DFT results

According to HSE06, CaLaAl3S7 in P21 has an E_f of -1.69 eV atom⁻¹.
According to r2SCAN+rVV10, RbGaSe3 in R-3 has an E_f of -0.86 eV atom⁻¹.
According to r2SCAN, FeNiSb in F-43m has an E_f of -0.06 eV atom⁻¹.
At the r2SCAN+rVV10 level, rhombohedral RaBi2Te4 in R-3m, no. 166 shows an E_f of -0.69 eV atom⁻¹.
At the r2SCAN level, HfSiO4 in I41/amd shows an E_f of -3.47 eV atom⁻¹. As measured, it has a formation enthalpy of -2050 kJ/mol (powder, 298 K, drop solution calorimetry).
According to r2SCAN, tetragonal CuMnS2 in I-42d, no. 122 has an E_f of -0.69 eV atom⁻¹.
According to r2SCAN, triclinic K3Ba(CN2)(OCN)3 in P1, no. 1 has an E_f of -1.02 eV atom⁻¹.
At the r2SCAN level, cubic Sc6Pd6CuAl16 in Fm-3m, no. 225 shows an E_f of -0.66 eV atom⁻¹.
According to r2SCAN+rVV10, orthorhombic Rb4Y2ZnHfO8 in Cmce, no. 64 has an E_f of -2.69 eV atom⁻¹.
At the r2SCAN+rVV10 level, tetragonal Cs2Mg25Te26 in P-4m2, no. 115 shows an E_f of -1.04 eV atom⁻¹.
According to r2SCAN, SrAgAsS3 in Pmn21 has an E_f of -0.94 eV atom⁻¹.
According to r2SCAN, hexagonal Ru2Ir3B3 in P6_3/mmc, no. 194 has an E_f of -0.23 eV atom⁻¹.
At the r2SCAN+U level, rhombohedral MgNiO3 in R-3, no. 148 shows an E_f of -1.66 eV atom⁻¹.
At the PBEsol level, tetragonal Y10Rh3Pd27 in I4/m, no. 87 shows an E_f of -0.81 eV atom⁻¹.
At the r2SCAN+rVV10 level, triclinic LaBi22MoAs8Se24 in P1, no. 1 shows an E_f of -0.33 eV atom⁻¹.
At the r2SCAN+rVV10 level, monoclinic LiCa2IBr2ClF in P2_1/m, no. 11 shows an E_f of -2.46 eV atom⁻¹.
According to r2SCAN, Bi3Ge3O11 in Pn-3 has an E_f of -1.52 eV atom⁻¹.
According to r2SCAN+rVV10, tetragonal Pt11Bi16I6 in P42_12, no. 90 has an E_f of -0.29 eV atom⁻¹.
According to r2SCAN, cubic LaCoGe in P2_13, no. 198 has an E_f of -0.53 eV atom⁻¹.
At the r2SCAN+rVV10 level, Sr2MgO2Cl2 in I4/mmm shows an E_f of -2.99 eV atom⁻¹.
At the r2SCAN+D4 level, monoclinic TiNbSe4 in P2/m, no. 10 shows an E_f of -1.13 eV atom⁻¹.
At the r2SCAN level, Pt7Si2Bi in I4/mmm shows an E_f of -0.49 eV atom⁻¹.
According to r2SCAN, cubic PaPt in Pm-3m, no. 221 has an E_f of -0.74 eV atom⁻¹.
At the r2SCAN+rVV10 level, cubic FrPaO3 in Pm-3m, no. 221 shows an E_f of -3.27 eV atom⁻¹.